Computed values

Compound; Space group; System; Theory; Result; expt.
LiMgCd₂BeInS₆; P2/m, no. 10; (0 0 1) slab; r2SCAN+rVV10; "semilocal ionisation energy 7.04 eV; semilocal electron affinity 4.78 eV"; -
FeVO₄; P3₁21, no. 152; -; r2SCAN+U; volume 16.4 Å³ per atom; FeVO4 (Cmcm): volume 11.86 Å³/atom (diffraction)
Sr2GeSiAs4; C2/c; -; r²SCAN; volume 26.2 Å³ per atom; -
Hg₁₀TcSiSe₄S₈; P1, no. 1; -; r2SCAN+rVV10; "density 7.31 g/cm³; energy above competing phases 226 meV/atom; cohesive energy 2.39 eV/atom"; -
PbAl₂S₃; P-3m1, no. 164; (0001) slab; r²SCAN; work function 7.51 eV; -
WO₂; Pbcn, no. 60; (0 0 1) slab; r2SCAN+U; ionization energy 5.30 eV; -
Ba2HfSe4; Cmce; -; r2SCAN+rVV10; formation energy -2.04 eV per atom; -
potassium graphite (KC₈); -; (0 0 1) slab; the study of adsorption in HSE06 (starting from r2SCAN's structures); adsorption energy of O by HSE06 0.48 eV; -